{"formula": "Ba6 In2 Na1 O6", "sg": "I4/mmm", "xc": "r²SCAN", "theoretical band gap [eV]": 0.00}
{"formula": "As1 Bi1 I1 S1 Sb1 Te3", "sg": "R3m", "xc": "HSE06", "theoretical band gap [eV]": 0.83}
{"formula": "C1 N6 Sc6 Zr2", "sg": "Fm-3m", "xc": "r²SCAN", "theoretical band gap [eV]": 0.00}
{"formula": "Be2 Ge1 P4 Sn1", "sg": "P-4m2", "xc": "HSE06", "theoretical band gap [eV]": 1.07}
{"formula": "K(BF4)Xe2", "sg": "I-4", "xc": "HSE06", "theoretical band gap [eV]": 7.79}
{"formula": "BaY4Ge3Si2O17", "sg": "P21/m", "xc": "HSE06", "theoretical band gap [eV]": 5.72}
{"formula": "Al2 Mg1 Te4", "sg": "I-4", "xc": "HSE06", "theoretical band gap [eV]": 2.93}
{"formula": "Cs2TlAs7", "sg": "P212121", "xc": "HSE06", "theoretical band gap [eV]": 1.24}
{"formula": "3R-AgScO2", "xc": "an optimally tuned hybrid with spin-orbit coupling", "theoretical band gap [eV]": 4.31, "experiment": "optical gap 3.8 eV (powder, diffuse reflectance)"}
{"formula": "Ge1 Sb1", "sg": "C2/m", "xc": "HSE06", "theoretical band gap [eV]": 0.41}
{"formula": "B3 Nd1 O6", "sg": "Pbcn", "xc": "HSE06", "remark": "4f levels left out", "theoretical band gap [eV]": 7.21}
{"formula": "Ga1 In1 O2", "sg": "Ima2", "xc": "HSEsol", "theoretical band gap [eV]": 0.68}